Calculated properties

Li2SO4·H2O [P21]; HSE06+D3; lattice constant a 5.394 Å; lattice constant b 4.768 Å; lattice constant c 8.059 Å; cell angle β 107.27 degrees; vs observed: a = 5.455, b = 4.869, c = 8.176 Å (diffraction, on the paper's own axes)